Calculated properties

Calculations on orthorhombic Ag3NbTa (space group Cmcm) with AM05 (remark: doubtful) yield an electronic density of states near the Fermi level (within about 0.2 eV) of 0.874 states/eV per atom.

Calculations on rhombohedral ZnK2RbCsP2 (space group R3m) with HSE06 yield a calculated minimum direct energy gap of 1.558 eV.

With r2SCAN, we obtain for Li (space group Im-3m) a V/N of 21.0 Å³/atom. In experiments on it, the volume is 21.61 Å³/atom (293 K, diffraction).

Calculations on rhombohedral Al3InBSb5 (space group R3m) with HSE06 yield a calculated energy band gap of 0.00 eV.

With HSE06, we obtain for cubic SiC2N4 (space group Pn-3m) (at 1 gigapascals) a V/N of 20.7 Å³/atom.

Calculations on orthorhombic AgPdRhTi (space group Pmmm) (keeping the ZrRhPdAg lattice) with r2SCAN (remark: without LO-TO splitting) yield a top zone-centre optical mode of 197 cm-1.

With r2SCAN+D3(BJ)-ATM, we obtain for monoclinic ThLi2Rb2O4 (space group C2/m) ((010) in-plane biaxial strain of +0.75%) a strain energy per atom of 0.749 meV per atom and an avg. in-plane stress (+ = tension) of 0.986 GPa.

Calculations on tetragonal WRb2OCl5 (space group I4mm) (uniaxial [001] strain of -0.75%) with PBEsol yield a V/N of 26.2 Å³/atom.

With PET-OMAD-S+D3(BJ) (machine-learned potential), we obtain for tetragonal TiCs2IBr4Cl (space group I4mm) a polycrystalline transverse sound velocity of 1.438 km s⁻¹ and a θD from the mean sound velocity of 151.3 K.

With r2SCAN, we obtain for orthorhombic B2S3 (space group Cmc21) an electron band mass of 0.52 m_e.

With rev-vdW-DF2, we obtain for orthorhombic Pd2V (space group Immm) (uniaxial [001] strain of -2.4%) (remark: without LO-TO splitting) a top zone-centre optical mode of 233 cm-1.

With r2SCAN, we obtain for tetragonal Ga2Ti6C (space group P4/mmm) an electronic density of states near the Fermi level (within about 0.2 eV) of 0.944 states/eV per atom.

With PBEsol+DMFT, we obtain for tetragonal Al4PtNi (space group P4/mmm) a calculated energy band gap of 0.00 eV.

With MACE-MPA-0 (machine-learned potential), we obtain for orthorhombic Sn2PtCdO6 (space group Cmmm) (uniaxially strained by +1.5% along [001], zero transverse strain) a lowest zone-center optical phonon frequency (negative if imaginary) of 51.11 cm-1.

With MACE-MPA-0 (machine-learned potential), we obtain for monoclinic Rh10ScZr (space group C2/m) a V/N of 15.0 Å³/atom.

With PBEsol, we obtain for cubic Zn3Al (space group Pm-3m) (keeping the AlPd3 lattice) an electronic density of states near the Fermi level (within about 0.2 eV) of 0.291 states/eV per atom and a ⟨vF⟩ of 13.51 10⁵ m/s.

Calculations on InAl2P2As (space group I-4m2) with LDA (remark: without LO-TO splitting) yield a top zone-centre optical mode of 428 cm-1.

With HSE12, we obtain for GaAl2B2P5 (space group Imm2) a calculated energy band gap of 1.46 eV.

With GFN1-xTB (tight binding), we obtain for trigonal Pt4HfSe9Te (space group P3m1) (remark: doubtful: it relaxed to a cell whose proportions differ from the given one's by over 8%) a lowest zone-center optical phonon frequency (negative if imaginary) of -120.2 cm-1.

Calculations on Ga3AlP3Sb (space group R3m) (on the lattice of Ga3AlAs3Sb) with PBEsol yield a lowest zone-center optical phonon frequency (negative if imaginary) of 48.61 cm-1.

With LDA, we obtain for monoclinic Al2TeS2 (space group Cc) a calculated energy band gap of 0.90 eV.

With PET-OMAD-S (machine-learned potential), we obtain for monoclinic Ag2Li2SeS (space group Pm) a V/N of 18.3 Å³/atom.

Calculations on Ba2GeO4 (space group I4/mmm) with HSE06 yield a calculated energy band gap of 4.14 eV.

With vdW-DF-cx, we obtain for 3R-MoSe2 ((0001) in-plane biaxial strain of +2.4%) a V/N of 21.1 Å³/atom.